trigonal SnPt₂S₆ (P-3m1), under biaxial strain of -2% in the (0001) plane by HSE06 hybrid DFT -> calculated minimum vertical band gap 1.845 eV
sinoite (disilicon dinitride oxide), +3% [010] uniaxial strain by HSE06@PBE -> calculated minimum vertical band gap 6.325 eV
monoclinic SnGeSeTe (Pm), [100], [010] shear strain component = +3.6% by GW (G₀W₀@PBEsol) -> calculated minimum vertical band gap 0.856 eV
cubic perovskite barium zirconium oxide, under biaxial strain of +3% in the (001) plane by HSE06@PBE -> calculated minimum vertical band gap 5.008 eV; vs expt.: unstrained BaZrO3 (cubic perovskite, Pm-3m): smallest direct gap 4.89 eV (UV-visible transmittance)